Formula; Space group; Case; Functional; Remark; Calculated band gap [eV]; observed
CsKAg2Te2; P-3m1, no. 164; -; GGA-PBEsol; -; 0.50; -
CaPdO3; C2/m, no. 12; -; PBEsol0; -; 3.74; -
Cu3In2; C2/m; -; HISS+SOC; -; 0.00; -
Cd5HgSe4Te2; P3m1, no. 156; under uniaxial strain of +4.5% in the [11-20] direction; r²SCAN; doubtful: the gap is so narrow that the bands may be crossed or inverted; 0.06; -
Bi2Sb2SSeTe4; Cm, no. 8; ε = +2% along [001], all other strain components zero; HSE06+D3(BJ); -; 0.76; -
Cs2LiIrBr6; P-3m1, no. 164; -; rSCAN; -; 2.02; -
PtMnTe4; P2/m, no. 10; -; r²SCAN; not the ground state; 0.00; -
Al4P3As; R3m, no. 160; -; HSE; -; 2.03; -
La10MgCd; I4/mmm, no. 139; -; HSE; -; 0.00; -
InAlB2N4; Pm, no. 6; with the lattice vectors of GaAlB2N4; r²SCAN+rVV10; -; 3.13; -
InAl3As4; I-42m, no. 121; -; mBEEF; -; 1.97; -
CdSnF6; Fm-3m; on the lattice of CaSnF6; r²SCAN0; -; 7.24; -
ZrAgCu; P-6m2, no. 187; -; DFT-LDA; -; 0.00; -
Sc2AlN3; Immm, no. 71; under uniaxial strain of -0.5% in the [001] direction; HSE; -; 1.57; -
NbReS3Se; P3m1, no. 156; -; HSE06+D3(BJ); -; 0.00; -
In3NAsSb; P3m1, no. 156; -; HSE12; -; 0.00; -
LuHfSbO6; P312, no. 149; -; HSE; -; 4.97; -
wolframite-type ScTaO4; -; ε = -3% along [010], all other strain components zero; HSE12s+SOC; -; 6.27; -
TaNO; C2/m; -2.4% biaxial strain in the (001) plane, other dimensions held; DFT-LDA; -; 2.10; unstrained TaNO (C2/m): band gap 2.03 eV (powder, optical)
Co2Al3Si; Pn-3m, no. 224; -; PBEsol+DMFT; -; 0.00; -
In2TlAl2Sb5; Imm2, no. 44; under an applied pressure of 1.5 GPa; HSE; -; 0.65; -
CdHgTe2; P-4m2, no. 115; 2/2 SL; HSE; -; 0.66; -
CsAu; Fm-3m, no. 225; -; ωB97X; -; 6.12; CsAu (Pm-3m): optical gap 2.5 eV (strong excitonic absorption threshold, weaker absorption at lower energies, optical absorption)
ZrS2; R-3m, no. 166; under an applied pressure of 2 GPa; r²SCAN+D3(BJ); -; 0.79; ZrS2 (C6, P-3m1) at ambient pressure: band gap 1.68 eV (indirect)